Calculations on Zr2NbCN2 in Pm with MACE-MPA-0 (machine-learned potential) yield a volume of 12.9 Å3/atom.
With GGA-PBEsol, we obtain for yttrium monoaluminate in R-3c a min. optical phonon freq. at Γ (imag. as negative) of 12.53 cm⁻¹, a mean electronic dielectric constant ε_∞ of 4.278, a zero-frequency electronic refractive index (directional average) of 2.068 and a birefringence n_∥ − n_⊥ relative to the optic axis of -0.048. Experiment gives YAlO3 (Pnma) a refractive index of 1.938 (at 589 nm) and a size of the birefringence of 0.017 (single crystal, at 589 nm). Experiment gives YAlO3 (orthorhombic distorted perovskite (Pbnm), Pnma) an electronic permittivity of 3.625 (single crystal, along b, 300 K, spectroscopic ellipsometry).
With GGA-PBEsol, we obtain for InGaN2 in P63mc (external pressure of 4 GPa) a volume of 12.2 Å3/atom.
With GGA-PBE, we obtain for rhombohedral tetraaluminium tricarbide (ε_biax = +2.4% in the (11-20) plane) a directionally averaged hole effective mass (harmonic mean) of 0.657 m0, an energy relative to the unstrained structure of 13.91 meV atom⁻¹ and an average in-plane stress (tensile positive) of 7.748 GPa.
With LAK, we obtain for Nb6AlAs in Pm-3 a formation energy of -0.32 eV per atom.
With GGA-PBE, we obtain for NaAgPdH4 in I-4m2 a formation energy of -0.02 eV per atom.
With PET-MAD-S 1.6 (machine-learned potential), we obtain for RbSrInP2 in P-4m2 a Voigt–Reuss–Hill shear modulus of 8.78 GPa, an E_Hill of 23.03 GPa, an elastic stiffness coefficient c11 of 39.86 GPa, an elastic stiffness coefficient c12 of 21.95 GPa, an elastic stiffness coefficient c13 of 8.31 GPa and an elastic stiffness coefficient c33 of 31.46 GPa.
Calculations on Zr3Nb3SnSb in R3 with GGA-PBEsol yield a volume of 19.7 Å3/atom.
Calculations on GeSnC2 in P-6m2 with PBE0 yield a calculated minimum vertical band gap of 2.739 eV.
With GGA-PBEsol, we obtain for Si6Ge3CSn2 in P1 a lattice parameter along the a axis of 6.696 Å, a length of lattice vector b of 6.699 Å, a c of 6.721 Å, a ρ of 4.289 g/cm³, a mean NN distance of 2.221 Å and a d_min(C–first shell) of 1.944 Å.
With MACE-MPA-0 (machine-learned potential), we obtain for WMo2GeSi5 in Cm ([010] axis strained uniaxially by -3.6%) a volume of 13.5 Å3/atom.
With GGA-PBEsol, we obtain for diopside (calcium magnesium disilicate) an average electron effective mass of 0.43 m0.
Calculations on BAl3N4 in P3m1 with r²SCAN yield a directionally averaged hole effective mass (harmonic mean) of 0.736 m0.
With PBE+D3, we obtain for Cd2ZnSTe2 in Imm2 (+2% biaxial strain in the (001) plane) a volume of 29.7 Å3/atom.
Calculations on tungsten monophosphide in P-6m2 with r²SCAN yield a mean density of states in a window of roughly ±0.2 eV centred on E_F of 0.366 states/eV per atom and a ⟨v_F⟩ of 6.978 10⁵ m/s.
With GGA-PBEsol, we obtain for MgZnO2 in Pmn21 a longest Zn bond length in the first coordination shell of 1.993 Å.